Computed values

GeSi₃O₈ (space group C2, No. 5), uniaxial strain ε = -1.6% along [100] / DFT (LDA) / electron band mass: 0.58 mₑ
WSe3 (space group P6/mmm) / rev-vdW-DF2 / ΔHf: 0.3 eV/atom
Sn₂ZnF₆ (space group Immm, No. 71) / DFT-PBE (remark: doubtful) / harmonic mean of the directional hole effective masses: 3.528 mₑ
magnesium orthosilicate (space group P3̄m1, No. 164), uniaxial strain ε = +2% along [0001] / rigid-ion Morse (force field) / total energy per atom referenced to zero strain: 3.808 meV/atom / applied uniaxial stress (σ > 0 for tension): 5.701 GPa
GeSb₂Se₄, free-standing 2D crystal / DFT (LDA) (remark: doubtful) / CBM depth below vacuum: 5.5 eV
LaY5Al2O12 (space group Cm), +1.12% shear strain between [001] and [010] / DFT-PBEsol (remark: doubtful) / harmonic mean of the directional hole effective masses: 1.946 mₑ
Al₄HfZrC₅ (space group R3m, No. 160) / DFT (LDA) / volume per atom: 12 A^3/atom
Mg₃Zn₂S₅ (space group Immm, No. 71) / rSCAN (remark: doubtful: it includes the strain energy of another functional's geometry) / ΔHf: -1.3 eV/atom
copper indium telluride (space group R3m, No. 160) / PET-OMAD-S (machine-learned potential) / volume per atom: 30 A^3/atom; vs lab value: CuInTe2 (I-42d): volume 29.33 Å³/atom (diffraction)
BiSbSeTe₂ (space group R3m, No. 160) / vdW-DF-C09 / volume per atom: 32 A^3/atom
Al₂PAs (space group R3m, No. 160) / mBJ / harmonic mean of the directional hole effective masses: 0.345 mₑ
NbMo₃ (space group P2/m, No. 10) / PET-OMAD-S (machine-learned potential) / ΔHf: -0.1 eV/atom
B2 CoFe, uniaxial strain ε = +1.6% along [001] / DFT (LDA) / net magnetic moment μ: 2.1 μB/atom; vs lab value: unstrained CoFe (Pm-3m): saturation moment per atom 2.42 μB (ordered alloy)
SnZnTe₂ (space group R3̄m, No. 166), under 3 GPa / PBEsol+D3(BJ) / N(E) within ~0.2 eV of EF: 0.323 states/eV per atom / mean carrier speed at the Fermi energy: 8.629 10⁵ m/s
TaMoN₂ (space group Pmm2, No. 25) / DFT (r2SCAN) / theoretical band gap Eg: 0.0 eV
Cu₂InAlO₄ (space group P3̄m1, No. 164) / WC (remark: without LO-TO splitting) / highest phonon wavenumber at q = 0 (without LO–TO splitting): 749 cm-1